Calculated properties

orthorhombic ordered LaW₀.₅Mo₀.₅N₃ (No. 25), under 2.5 GPa pressure
functional: PBE
density of states within about 0.2 eV of the Fermi level: 0.090 states/eV per atom

ZrTi2VSi4 (Pmmm)
functional: PBEsol
density of states within about 0.2 eV of the Fermi level: 0.581 states/eV per atom

tetragonal TiAg₂ (No. 139), under 9 GPa pressure
functional: r2SCAN+SOC
density of states within about 0.2 eV of the Fermi level: 0.955 states/eV per atom
mean Fermi velocity: 4.074 10⁵ m/s

Pt4Zn3Ge3 (P2/m)
functional: LDA (VWN)
density of states within about 0.2 eV of the Fermi level: 0.278 states/eV per atom

1T-palladium diselenide
functional: rev-vdW-DF2
density of states within about 0.2 eV of the Fermi level: 0.425 states/eV per atom
mean Fermi velocity: 5.207 10⁵ m/s
energy relative to the pyrite structure: -32.28 meV/atom

rhombohedral Co₃NiSi₄ (No. 146)
functional: optB88-vdW
density of states within about 0.2 eV of the Fermi level: 0.384 states/eV per atom

In (I4/mmm), at 8 GPa
functional: r2SCAN+rVV10
density of states within about 0.2 eV of the Fermi level: 0.393 states/eV per atom
mean Fermi velocity: 16.66 10⁵ m/s
Drude plasma energy (mean over directions): 11.80 eV
Drude plasma energy (in the basal plane): 11.77 eV
Drude plasma energy (along c): 11.85 eV
resistivity times mean free path, ρλ (mean over directions): 6.264 10⁻¹⁶ Ω m²
measured: In (I4/mmm) at ambient pressure: plasma energy 10.9 eV (unrestricted Drude plus two-Lorentz fit)

orthorhombic AuBi₂Sb₂ (No. 41)
functional: PBEsol
density of states within about 0.2 eV of the Fermi level: 0.430 states/eV per atom

rocksalt titanium mononitride
functional: r2SCAN
density of states within about 0.2 eV of the Fermi level: 0.408 states/eV per atom
mean Fermi velocity: 7.308 10⁵ m/s

trigonal MnVAs₂ (No. 164)
functional: PBE
density of states within about 0.2 eV of the Fermi level: 0.749 states/eV per atom
mean Fermi velocity: 2.568 10⁵ m/s
spin polarisation near the Fermi level: -16.02 %
largest spin moment on one atom: 2.769 μB

trigonal RuCoNiSi₆ (No. 156)
functional: PBE
density of states within about 0.2 eV of the Fermi level: 0.330 states/eV per atom

ZrTaSiGe (Pm)
functional: RPBE
density of states within about 0.2 eV of the Fermi level: 0.501 states/eV per atom

MoNi4 (I4/m), +1.5% biaxial strain in the (001) plane, other dimensions held
functional: r2SCAN
density of states within about 0.2 eV of the Fermi level: 1.025 states/eV per atom

RuAg (Cmmm)
functional: PBE
density of states within about 0.2 eV of the Fermi level: 1.265 states/eV per atom
mean Fermi velocity: 3.730 10⁵ m/s
largest spin moment on one atom: 0.526 μB

trigonal ordered Sn₀.₂₅Ge₀.₇₅ (No. 156), +1.5% (112̄0) biaxial strain, out-of-plane dimension fixed
functional: revPBE+D3(BJ)
density of states within about 0.2 eV of the Fermi level: 0.073 states/eV per atom

orthorhombic ZrVH₃ (No. 63)
functional: PBEsol
density of states within about 0.2 eV of the Fermi level: 0.528 states/eV per atom
spin polarisation near the Fermi level: 21.76 %
largest spin moment on one atom: 0.670 μB